Calculated properties

At the r²SCAN level, K2NaLiSe2 (P-4m2) shows a ΔE_f of -1.34 eV/atom.
According to r²SCAN+D3(BJ), In2Br4ICl (Cm) (remark: without LO-TO splitting) has a highest Γ-point phonon frequency of 238 1/cm.
According to HSE03, TiTeSe2S2 (P-1) (+1.2% (100) biaxial strain) has a calculated band gap of 0.46 eV.
According to GGA-PBEsol, BeCd4Se5 (I-4) has an average volume per atom of 25.3 A^3/atom.
According to r²SCAN, Ba2AuO2F (R-3m) has a calculated band gap of 2.53 eV.
According to HSEsol, cubic Ba2CaWO6 has a min. optical phonon freq. at Γ (imag. as negative) of -89.93 1/cm.
According to r²SCAN, Sr2IrNi2 (Immm) has a resistivity ρ at 300 K of 22.4 μΩ-cm.
At the r²SCAN+rVV10+SOC level, MgTlI3 (P2_1/m) shows a m_e* of 0.51 m0.
At the r²SCAN level, NaSbF6 (R-3) (constrained to the NaBiF6 lattice) shows a calculated band gap of 6.10 eV.
According to GGA-PBEsol, LaAgZnAl2 (I-4m2) has a basal-plane ρλ of 15.13 10⁻¹⁶ Ω m², a ρλ along the c-axis of 11.52 10⁻¹⁶ Ω m², a ν_H of 0.294, a longitudinal sound speed in the polycrystalline material of 4.726 km/s, a shear sound speed (polycrystalline) of 2.555 km/s and an elastic Debye temperature θ_D of 311.3 K.
At the rVV10 level, AsPTe3 (Cm) shows a bulk elastic modulus of 29 GPa.
According to HSE, CdMnTe2 (Pmm2) (remark: not the ground state) has a largest local spin magnetic moment μ_spin of 4.692 μB.
At the HSE12s level, LaCuSi3 (I4mm) shows a calculated band gap of 0.00 eV.
According to r²SCAN, Sr2PbSnO (P4/mmm) has a D_calc of 6.513 g/cm3, an average nearest-neighbour interatomic distance of 2.752 Å, a lattice parameter along the a axis of 5.075 Å, a c of 5.120 Å, a Sr–neighbour distance averaged over the 2 closest atoms of 2.537 Å and a Pb–neighbour distance averaged over the 2 closest atoms of 2.560 Å.
According to MACE-MPA-0 (machine-learned potential), KLi2SbS4 (I-42m) (strained +1.5% in shear between [110] and [001]) has a strain energy of 0.253 meV per atom and a shear stress τ of 0.216 GPa.
According to GGA-PBEsol, zincblende MgTe has a ΔE_f of -0.82 eV/atom. Experiment gives MgTe (wurtzite (B4), P63mc) a formation enthalpy of -1.08 eV/atom (298 K).
According to PET-MAD-S 1.6 (machine-learned potential), La3ZnIn2 (P4/mmm) (+2.25% (001) biaxial strain) has a min. optical phonon freq. at Γ (imag. as negative) of 46.69 1/cm.
According to PBE0, gurimite (Ba3V2O8) has a calculated E_g^dir of 6.325 eV. As measured, it has a band gap of 3.57 eV (powder, UV-vis diffuse reflectance).
At the r²SCAN level, Ti2NbMg (P4/mmm) (on the lattice of Ti2NbIn) shows an average nearest-neighbour interatomic distance of 2.828 Å and a mean distance d_avg of the 14 nearest atoms from the Mg site of 3.129 Å.
According to DFT-LDA, CuSi (Pm-3m) has a calculated band gap of 0.00 eV.
At the r²SCAN+rVV10 level, Sn2TiS3Se3 (P3m1) (at 2 GPa) shows a min. optical phonon freq. at Γ (imag. as negative) of 27.43 1/cm.
According to HSE, Pb3HgS4 (P4/mmm) has an average volume per atom of 25.4 A^3/atom.
At the PBEsol+D3(BJ) level, BaCuAgSnS3Se (P1) shows a reciprocal of the direction-averaged inverse hole effective mass of 0.695 m0.
According to DFT-LDA, Ta2Nb2Au (C2/m) (remark: doubtful: it includes the strain energy of another functional's geometry) has a ΔE_f of -0.02 eV/atom.